Compound	Space group	Case	Functional	Remark	Result	expt.
TiRhGe	P6_3/mmc	-	HSE	-	theoretical energy gap 0.0 eV	-
Hf2Ge	I4/mcm	(101) surface, 8.2 Å film	GGA-PBEsol	-	electronic density of states near the Fermi level (within about 0.2 eV) 0.728 states/eV per atom	-
Ba2Sr2Se3Te	Pmmm	-	GGA-PBEsol	-	formation energy from the elements -1.9 eV per atom	-
NiVO4	Imma	substitutional molybdenum impurity at the vanadium site, 1 in 6	optPBE-vdW	doubtful: it includes the strain energy of another functional's geometry	ΔE_sub 0.5 eV	-
Y2RuIr3Si4	C222	-	r²SCAN	-	unit-cell edge length a 5.878 Å; unit-cell parameter b 5.880 Å; lattice constant c 9.597 Å	-
Al4Si	I4/m	(101) face, 13.5 Å film	TM	doubtful: it includes the strain energy of another functional's geometry	surface energy 1.3 J/m²	-
Sc3PtGa5	P-62m	neutral Sc vacancy, 27-atom cell	GGA-PBEsol	-	electronic density of states near the Fermi level (within about 0.4 eV) 0.369 states/eV per atom	-
La2CrAl3	P6_3/mmc	substitutional tungsten impurity at the chromium site, 1 in 6	SevenNet-l3i5 (machine-learned potential)	-	ΔE_sub 0.2 eV	-
EuI2	Pnma	-	GGA-PBEsol	-	unit-cell edge length a 12.06 Å; unit-cell parameter b 4.745 Å; lattice constant c 8.225 Å; ρ_calc 5.727 g/cm3; ⟨dNN⟩ 3.238 Å; minimum distance between any two atoms 3.218 Å	a = 12.267, b = 4.888, c = 8.37 Å (293 K, diffraction, on the paper's own axes); EuI2 (phase not stated): density 5.5 g/cm³ (298 K)
CuCoCr4S8	F-43m	-	HISS	-	largest on-site spin moment 3.026 μ_B	-
LaGaSe2	Pmc2_1	(010) face, 11.6 Å film	HSE	-	E_vac − E_VBM 3.5 eV	-
WRh4Pt4	I4/mmm	(001) face, 7.8 Å film	optPBE-vdW	doubtful: it includes the strain energy of another functional's geometry	surface energy 2.5 J/m²	-
Zn3HgS2Se2	C2	-	GGA-PBEsol	-	volume per atom 22 Å3/atom	-
Sr2Cu4SnGe3	P-4m2	neutral strontium vacancy, 30-atom cell	OFR2	-	electronic density of states near the Fermi level (within about 0.4 eV) 0.449 states/eV per atom	-
ScRuIn	-	(10-10) film, about 11 Å thick (on the ordered crystal's own axes)	r²SCAN	-	work function 4.3 eV	-
Ti2Ni3	Cmcm	-	HSE	-	formation energy from the elements -0.4 eV per atom	-